orthorhombic PtNiSi2 in Pmc21 / PBE / volume: 13.8 Å³/atom
monoclinic CoNi3Ge2Si2 in Pm, (001) biaxial strain, ε = +2.25% / PBEsol / longest distance from Ni to its first shell of neighbours: 2.936 Å / strain normal to the (001) plane: -2.224 %
C15 Laves phase TaV2 / PBEsol / lattice constant a: 7.052 Å / density: 10.71 g/cm³ / mean distance to the nearest neighbour: 2.637 Å / shortest distance from Ta to its first shell of neighbours: 2.923 Å / longest distance from Ta to its first shell of neighbours: 3.053 Å [experiment: a = 7.16 Å (diffraction)]
2H-stannic sulfide / PET-MAD-S 1.6+D3(BJ) (machine-learned potential) / volume: 22.9 Å³/atom